compound & space group & theory & result & observed \\
\hline
RbUO3 & Pm-3m & DFT (PBEsol) & largest single-site spin moment (m$_{max}$) 0.851 Bohr magnetons & ordered moment 0.2 μB (for U, low-temperature neutron powder diffraction) \\
TlSbTe2 & C2/m & r2SCAN meta-GGA & mass density 7.056 g/cm3; mean nearest-neighbour (NN) spacing 3.179 angstrom; average distance from Sb to its 6 nearest neighbors 3.100 angstrom & TlSbTe2 (R-3m): density 7.34 g/cm³ (X-ray density) \\